[PBEsol] Pb2SnTiO6 in P4mm, at 12 GPa: unit-cell edge length a = 3.922 Å, cell parameter along the c axis = 7.892 Å, ρ = 9.260 g/cm3, nearest-neighbor distance averaged over all atoms = 2.061 Å, smallest first-neighbour distance of tin = 1.977 Å, maximum first-shell Sn–neighbour separation r_max = 2.113 Å
[PBE] bixbyite Ga2O3: unit-cell edge length a = 9.415 Å, ρ = 5.967 g/cm3, nearest-neighbor distance averaged over all atoms = 1.969 Å, smallest first-neighbour distance of oxygen = 1.963 Å, maximum first-shell O–neighbour separation r_max = 2.084 Å [observed: Ga2O3 (Ia-3): a = 9.255 Å (film, X-ray diffraction); Ga2O3 (α, R-3c): density 6.46 g/cm³]
[PBE+U] Li2Y2Mn3O10 in I4/mmm: unit-cell edge length a = 3.750 Å, cell parameter along the c axis = 25.89 Å
[PBE] CdZnO2 in R3m, +3% uniaxial strain along [0001]: unit-cell edge length a = 3.391 Å, cell parameter along the c axis = 17.74 Å, ρ = 5.913 g/cm3, nearest-neighbor distance averaged over all atoms = 2.060 Å, smallest first-neighbour distance of zinc = 1.982 Å, maximum first-shell Zn–neighbour separation r_max = 2.069 Å
[PBE] indium aluminum antimonide In6AlSb7 in R3, -1.2% equibiaxial strain in (0001): unit-cell edge length a = 12.15 Å, cell parameter along the c axis = 11.47 Å, ρ = 5.327 g/cm3, nearest-neighbor distance averaged over all atoms = 2.792 Å, smallest first-neighbour distance of aluminum = 2.698 Å, maximum first-shell Al–neighbour separation r_max = 2.711 Å
[PBE] ordered Ba2Mg0.5Zn0.5As2 in I222, -0.75% equibiaxial strain in (001): unit-cell edge length a = 6.627 Å, length of lattice vector b = 7.014 Å, cell parameter along the c axis = 13.66 Å, ρ = 4.910 g/cm3, nearest-neighbor distance averaged over all atoms = 2.919 Å, smallest first-neighbour distance of arsenic = 2.636 Å
[PBEsol] lanthanum scandium aluminum oxide La2ScAlO6 in P4/mmm, under 1.5 GPa: unit-cell edge length a = 3.917 Å, cell parameter along the c axis = 7.707 Å, ρ = 6.260 g/cm3, nearest-neighbor distance averaged over all atoms = 2.064 Å, smallest first-neighbour distance of lanthanum = 2.705 Å, maximum first-shell La–neighbour separation r_max = 2.790 Å
[PBEsol] zirconium tantalum titanium silicide Zr2TaTiSi4 in Pm: unit-cell edge length a = 5.139 Å, length of lattice vector b = 3.721 Å, cell parameter along the c axis = 6.691 Å, ρ = 6.796 g/cm3, nearest-neighbor distance averaged over all atoms = 2.528 Å, conventional unit cell angle β = 90.05 degrees
[rev-vdW-DF2] Ge2SbAlTe5 in P3m1, P3m1 order with 40% unlike pairs: unit-cell edge length a = 4.164 Å, cell parameter along the c axis = 17.25 Å, ρ = 5.977 g/cm3, nearest-neighbor distance averaged over all atoms = 2.892 Å
[PBEsol] strontium hafnium telluride SrHfTe6, 2D form: unit-cell edge length a = 4.285 Å, nearest-neighbor distance averaged over all atoms = 3.049 Å, separation of the outermost nuclei along the surface normal = 9.133 Å
[PBE] lanthanum lutetium aluminum oxide LaLuAl2O6 in P-3m1: unit-cell edge length a = 3.559 Å, cell parameter along the c axis = 11.43 Å, ρ = 6.141 g/cm3, nearest-neighbor distance averaged over all atoms = 1.952 Å
[PBEsol] cobalt aluminum silicide Co2AlSi2 in P-3m1: unit-cell edge length a = 3.892 Å, cell parameter along the c axis = 4.577 Å, ρ = 5.560 g/cm3, nearest-neighbor distance averaged over all atoms = 2.269 Å
[PBEsol] 413 MAX phase AlTi4N3, +2% equibiaxial strain in (0001): unit-cell edge length a = 3.023 Å, cell parameter along the c axis = 22.98 Å, ρ = 4.754 g/cm3, nearest-neighbor distance averaged over all atoms = 2.181 Å, smallest first-neighbour distance of titanium = 2.066 Å, maximum first-shell Ti–neighbour separation r_max = 2.136 Å [observed: unstrained AlTi4N3 (P63/mmc): a = 2.991, c = 23.396 Å (diffraction), density 4.76 g/cm³ (theoretical density from lattice parameters)]
[PBEsol] Zn4S3Se in P3m1, at 3 GPa: unit-cell edge length a = 3.787 Å, cell parameter along the c axis = 12.42 Å, ρ = 4.700 g/cm3, nearest-neighbor distance averaged over all atoms = 2.306 Å, smallest first-neighbour distance of sulfur = 2.287 Å, maximum first-shell S–neighbour separation r_max = 2.309 Å
[PBE] silver bismuth oxide AgBiO2 in R-3m, +1.5% equibiaxial strain in (0001): unit-cell edge length a = 3.753 Å, cell parameter along the c axis = 18.97 Å, ρ = 7.509 g/cm3, nearest-neighbor distance averaged over all atoms = 2.159 Å, smallest first-neighbour distance of bismuth = 2.427 Å, maximum first-shell Bi–neighbour separation r_max = 2.427 Å
[PBE] Sr2HfZrO6 in Amm2, at 12 GPa: unit-cell edge length a = 8.133 Å, length of lattice vector b = 5.750 Å, cell parameter along the c axis = 5.752 Å, ρ = 6.679 g/cm3, nearest-neighbor distance averaged over all atoms = 2.177 Å